Simulation summary

orthorhombic RbNaAuAs [Ama2]
functional: DFT-PBEsol
volume: 27.8 Å3/atom

tetragonal EuFeCoP₂ [I4̄m2]
functional: DFT-PBEsol
volume: 14.6 Å3/atom

orthorhombic InGa₃AsBi₃ [Amm2], +0.5% equibiaxial strain in (001)
functional: r2SCAN+rVV10
volume: 30.7 Å3/atom

cubic Nb₄Rh₄Sn₃Sb [P4̄3m], -0.5% equibiaxial strain in (111)
functional: r2SCAN+SOC
volume: 19.5 Å3/atom

tetragonal ReGaSi [P4/nmm]
functional: PET-OMat-S (machine-learned potential)
volume: 14.0 Å3/atom

Co2CuAl2 [Cm]
functional: HISS
remark: doubtful
volume: 13.2 Å3/atom

Sr3CoO6 [C2/m]
functional: SevenNet-0 (machine-learned potential)
volume: 14.3 Å3/atom

orthorhombic O [Cmcm], 1.5 GPa
functional: r2SCAN+D3(BJ)
volume: 10.7 Å3/atom

MnCo5Pt2 [I4/mmm]
functional: r2SCAN+rVV10
volume: 12.5 Å3/atom

hexagonal Nb₄InSiC₂ [P6̄m2]
functional: DFT-r2SCAN
volume: 14.9 Å3/atom

tetragonal Zn₂SnSiAs₄ [I4̄2m]
functional: DFT-HSE06
volume: 23.4 Å3/atom

Cd3ZnTe4 [R3m]
functional: DFT-r2SCAN
volume: 33.6 Å3/atom

tetragonal Na₂TlSbSe₄ [I4̄2m]
functional: DFT-HSE06
volume: 31.3 Å3/atom

antiperovskite Ca₃AuN
functional: DFT-HSE06
volume: 22.6 Å3/atom
measured: volume 22.42 Å³/atom (diffraction)

rhombohedral MgZn₄Se₃Te₂ [R3m], +2% equibiaxial strain in (0001)
functional: DFT-r2SCAN
volume: 26.6 Å3/atom

trigonal W₃MoSe₂Te₆ [P3m1], +1.2% uniaxial deformation along [11̄00]
functional: r2SCAN+rVV10
volume: 24.5 Å3/atom

2H-WS₂ [P6₃/mmc]
functional: HSE06+D3
volume: 17.9 Å3/atom
measured: volume 17.68 Å³/atom (diffraction)

trigonal Li₂BaCaSb₂ [P3̄m1]
functional: DFT-PBEsol
volume: 27.0 Å3/atom

monoclinic La₃Y₃Bi₃Te₂Se [Cm]
functional: SOGGA
volume: 30.2 Å3/atom

tetragonal YInSc₂Te₂ [P4mm]
functional: AM05
volume: 25.5 Å3/atom

tetragonal K₂Ca₂BiAs [P4mm]
functional: DFT-PBEsol
volume: 36.0 Å3/atom

tetragonal ordered Hf₀.₅Zr₀.₅Zn [P4/mmm]
functional: SCAN+rVV10
volume: 17.6 Å3/atom

trigonal Th₂N₂Se [P3̄m1], -2% uniaxial deformation along [11̄00]
functional: PBEsol+SOC
volume: 19.6 Å3/atom

orthorhombic Li₂CdGeSe₂Te₂ [Fmm2], -1% equibiaxial strain in (010)
functional: DFT-r2SCAN
volume: 27.3 Å3/atom